Heusler MnNi2Sb (Fm-3m), (110) surface, 8.4 Å film / WC (remark: doubtful: it includes the strain energy of another functional's geometry) / surface energy 1.10 J/m2
LuOs2 (P63/mmc), point defect Ta_Lu, 25% Ta-doped / r2SCAN / density of states within about 0.4 eV of the Fermi level 0.864 states/eV per atom
trigonal Te (P3221), (10-11) surface, 14.8 Å film / LAK / calculated band gap 0.00 eV [experiment: bulk Te (P3121): band gap = 0.32 eV (298 K)]
WSSe (P-3m1), sheet, 2 layers / PBE+D3(BJ) / cleavage energy 0.62 J/m2
PbSb2Te4 (R-3m), two-dimensional structure, layer number N = 1 / r²SCAN+rVV10 / ionization potential 5.26 eV
Hf5ZrTiN7 (Cm), neutral point defect V_N (site 7 of 7), 42-atom cell, chemical potentials of the pure elements / r2SCAN (remark: doubtful) / formation energy 3.17 eV
In3GaTe2Se2 (C2), (100) surface, 4.1 Å film / PBEsol / calculated band gap 1.20 eV
CdZn4O5 (Cm), neutral point defect V_Zn (site 3 of 4), 30-atom cell, chemical potentials of the pure elements / r2SCAN (remark: doubtful: it includes the strain energy of another functional's geometry) / formation energy 6.15 eV
CdInAlO4 (R3m) / PBEsol / bulk modulus 162 GPa
TaSi5Ge6 (P-4m2) / LDA / density of states within about 0.4 eV of the Fermi level 0.335 states/eV per atom
Si3Ge2Sn(100) surface (Imm2), H-capped slab of thickness 8.1 Å / PBE / distance between the film's outermost nuclei other than H 6.255 Å / shortest distance between two atoms other than H 2.359 Å
SiGe (Cm), neutral point defect Si_Ge (site 3 of 5), supercell size: 30 atoms / HSE06@PBE / calculated widest gap near the Fermi level 1.112 eV / calculated gap between filled and empty levels 1.112 eV [experiment: Si0.5Ge0.5 (alloy, amorphous): optical gap = 1.43 eV (film, hydrogenated a-Si,Ge:H, about 50 at.% Ge, magnetron sputtered, Tauc plot)]
tetragonal WSi2 (I4/mmm), (100) surface, 6.5 Å film / PBE / mean distance to the nearest neighbour 2.554 Å / distance between the film's outermost nuclei 4.793 Å / shortest distance between two atoms 2.543 Å
thorium hexaboride(311) surface (Pm-3m), 4.9 Å thick film / PBEsol / work function 4.27 eV [experiment: ThB6 (Pm-3m): work function = 2.9 eV (effective Richardson value, thermionic emission)]
elemental tantalum(110) surface (Im-3m), 7.0 Å thick film / RPBE / work function 4.87 eV [experiment: work function = 4.8 eV (bcc, single crystal, (110) face, thermionic emission)]
Si2GeSn(11-20) surface (P3m1), H-capped slab of thickness 4.1 Å / PW91 / calculated smallest direct gap 2.957 eV
WMoS2Se2 (Cm), two-dimensional structure, 2-layer / PBE+D3(BJ) / hole mass (harmonic mean over directions) 1.154 m_e
hexagonal tungsten mononitride (P-6m2) / PBE / lattice constant a 2.869 Å / lattice constant c 2.902 Å [experiment: a = 2.893, c = 2.826 Å (hexagonal, WC type (Bh), possibly oxygen-containing)]
SbNbS4 (P-6m2), point defect Mo_Nb, 1 out of 4 / PBE+D3(BJ) / lattice constant a 3.400 Å / lattice constant c 12.04 Å / mean distance from the doped site to its 6 nearest neighbours 2.450 Å / change in volume per atom -0.355 %
hcp elemental rhodium(0001) surface (P63/mmc), 8.7 Å thick film / LDA / surface energy 2.68 J/m2
YBiGa2O6 (R3), neutral O interstitial, 30-atom cell / HSE06@PBE / calculated widest gap near the Fermi level 4.270 eV / calculated gap between filled and empty levels 4.270 eV
W4S3Se5 (P3m1), point defect Br_S (site 2 of 3), 1 out of 9 / PET-OMAD-S+D3(BJ) (machine-learned potential) / substitution energy 1.35 eV
HfSeTe, I substituting for Te in a sheet, 14.3% I / PW91 (remark: doubtful) / net spin moment of the cell 0.195 μB / largest spin moment on one atom 0.011 μB
Li2PbGeS4 (I-42m) / HSE06@PBE / calculated band gap 3.03 eV [experiment: band gap = 2.41 eV (tetragonal)]
Pt2GeSi, slab cut parallel to the (100) plane, ~8 Å thick ({110} of the parent tetragonal lattice), outermost Ge replaced by Ta / PBE / density of states within about 0.2 eV of the Fermi level 0.437 states/eV per atom
scheelite hafnium germanate, point defect Nb_Ge, 1 out of 4 / PBE / net spin moment of the cell 1 μB / largest spin moment on one atom 0.396 μB
rhodium(III) fluoride (R-3c) / PET-MAD-S 1.6 (machine-learned potential) / volume 11.7 Å³/atom [experiment: volume = 11.64 Å³/atom (diffraction)]
Cd2Al3GaS8 (C2) / r2SCAN / mean distance from Ga to its 4 nearest neighbours 2.286 Å / mean distance from Al to its 4 nearest neighbours 2.257 Å
In2SeS (P-3m1) / PBE+D3(BJ) / electron effective mass 0.10 m_e
MnP-type platinum monosilicide(001) surface, 8.9 Å thick film / PET-OMat-S (machine-learned potential) / surface energy 1.36 J/m2
LaY3N4 (Cmmm), neutral point defect Y_i, 32-atom cell, chemical potentials of the pure elements / r2SCAN (remark: doubtful: it includes the strain energy of another functional's geometry) / formation energy 6.12 eV
GeCO4 (P1) / MACE-MPA-0 (machine-learned potential) / volume 13.2 Å³/atom